Computed values

ZrTiGeSi3 (C2)
functional: r2SCAN+rVV10
calculated band gap: 0.0 eV

HfPdAgIn (F-43m, no. 216)
functional: HSE06
calculated band gap: 0.0 eV

V3Mo2 (R-3m), (11-20) surface, 6.3 Å film
functional: HISS
calculated band gap: 0.0 eV

Pd4Au3Al (I4/mmm, no. 139), (100) face, 4.1 Å film
functional: HSE06
calculated band gap: 0.0 eV

EuCrO3 (Pnma, no. 62)
functional: HSE06
remark: not the ground state; doubtful
calculated band gap: 1.3 eV

In2Ag12AlGa (I4/mmm)
functional: MS-PBEl
calculated band gap: 0.0 eV

Fe2Ge, slab cut parallel to the (110) plane, about 11 Å thick, with Co for the outermost Fe
functional: HSE06
calculated band gap: 0.0 eV

KAuSe (Cmcm, no. 63), (010) face, 8.1 Å film
functional: HSEsol
calculated band gap: 2.9 eV

ZrNb2C2 (Immm, no. 71), (100) face, 8.1 Å film
functional: HSE06
calculated band gap: 0.0 eV

Cu2TiTe3 (P2_1/m, no. 11), 2D form, 1 layer
functional: HSE06+D3(BJ)
remark: doubtful
calculated band gap: 0.5 eV

LaLu5N6 (C2/m, no. 12)
functional: HSE06
calculated band gap: 0.9 eV

La3Al5SnO14 (P321, no. 150)
functional: evGW0@r2SCAN
calculated band gap: 6.7 eV

scheelite-type ScVO4 (I41/a)
functional: HSE06
calculated band gap: 4.1 eV
measured: ScVO4 (I41/amd): optical gap = 3.49 eV (77 K, lowest band of the luminescence excitation spectrum)

ScPd4Ga2Al (R-3m), (10-10) surface, 6.3 Å film
functional: HSE12
calculated band gap: 0.0 eV

Ti3Nb2Ru5 (P2/m, no. 10)
functional: HSE06
calculated band gap: 0.0 eV

antifluorite magnesium silicide, (311) face, 5.7 Å film
functional: LDA
calculated band gap: 0.0 eV
measured: bulk Mg2Si (Fm-3m): band gap = 0.77 eV (extrapolated to 0 K)